At the LDA level, tetragonal SrTiO3 (strontium titanate) in P4mm (remark: doubtful) shows an average volume per atom of 12 A^3/atom. Experimentally, SrTiO3 (Pm-3m) has a volume of 11.91 Å³/atom (diffraction).
At the PET-MAD-S 1.6+D3(BJ) (machine-learned potential) level, triclinic C18H10Cl2O2S2 in P-1 shows an average volume per atom of 11 A^3/atom. Experiment gives it a volume of 11.20 Å³/atom (130 K, diffraction).
According to r²SCAN, Cu3Au-type PtCu3 has an average volume per atom of 13 A^3/atom.
According to GGA-PBEsol, lonsdaleite silicon (-1.2% biaxial strain in the (11-20) plane) has an average volume per atom of 20 A^3/atom. As measured, unstrained Si (Fd-3m) has a volume of 20.02 Å³/atom (298 K, diffraction).
At the LDA level, AgAlTe2 in I-42d shows an average volume per atom of 29 A^3/atom. In the lab, it shows a volume of 29.31 Å³/atom (diffraction).
At the GGA-PBEsol level, tetragonal Sc5Sb4Se in I4/m (-0.75% uniaxial strain along [100]) shows an average volume per atom of 23 A^3/atom.
At the GGA-PBEsol level, Zr2NbSi2 in P4/mbm (-2.4% uniaxial strain along [110]) shows an average volume per atom of 17 A^3/atom.
At the HSE level, trigonal Li2SnF6 (lithium hexafluorostannate) in P321 shows an average volume per atom of 12 A^3/atom.
At the BEEF-vdW level, rhombohedral Pb2CdSnTe4 in R-3m shows an average volume per atom of 34 A^3/atom.
According to r²SCAN, hexagonal TiNb2AlC2 in P6_3/mmc has an average volume per atom of 13 A^3/atom.
At the GGA-PBEsol level, cubic Cu3PO4 (copper(I) phosphate) in P-43m shows an average volume per atom of 11 A^3/atom.
At the LDA level, BiAsOS2 in P4/nmm shows an average volume per atom of 19 A^3/atom.